rhombohedral Li$_4$MnCo$_3$O$_8$ (R-3m, #166) / CHGNet 0.3.0 (machine-learned potential) / volume: 8.4 Å³ per atom
rhombohedral RuIr (R-3m, #166) / LAK / volume: 14.3 Å³ per atom
orthorhombic Pb$_3$ZrTi$_2$O$_9$ (Cmmm, #65), at 6 gigapascals / r2SCAN+rVV10 / volume: 12.5 Å³ per atom
BaLaTi2O6 (Fm-3m) / LDA / volume: 11.9 Å³ per atom
hexagonal barium zirconium sulfide (BaZrS$_3$) (P6$_3$/mmc, #194) / PBE / volume: 25.9 Å³ per atom
Sc3In2Al3N8 (Cm), Cm order with 67% unlike pairs / PET-OMAD-S+D3(BJ) (machine-learned potential) / volume: 10.4 Å³ per atom
CoNi3 (R-3m), -1% uniaxial strain along [0001] / PET-OMat-S (machine-learned potential) / volume: 10.7 Å³ per atom
rhombohedral carbon (C) (R-3m, #166) / GFN1-xTB (tight binding) / volume: 8.7 Å³ per atom; vs experimental value: C (Fd-3m): volume = 5.67 Å³/atom (293 K, diffraction)
AlNbO4 (P-4m2) / SevenNet-0 (machine-learned potential) / volume: 10.1 Å³ per atom
Hf3SiO4 (Imm2) / PBE / volume: 12.8 Å³ per atom
tetragonal iron diantimonide (FeSb$_2$) (I4/mcm, #140), [001] axis strained uniaxially by -1% / PBEsol / volume: 18.5 Å³ per atom; vs experimental value: unstrained FeSb2 (Pnnm): volume = 20.32 Å³/atom (diffraction)
MgCoAu (Amm2), at 2.5 GPa / PBE / volume: 15.4 Å³ per atom
tetragonal La$_3$Si$_2$ (P4/mbm, #127), (001) in-plane biaxial strain of -2.4% / r2SCAN / volume: 27.4 Å³ per atom
orthorhombic AuAg$_2$Sn$_3$ (Fmm2, #42) / MACE-MPA-0 (machine-learned potential) / volume: 22.8 Å³ per atom
Ta4WTiC6 (C2/m) / PBE / volume: 10.9 Å³ per atom
trigonal GeBi$_3$SbTe$_7$ (P3m1, #156) / rev-vdW-DF2 / volume: 32.9 Å³ per atom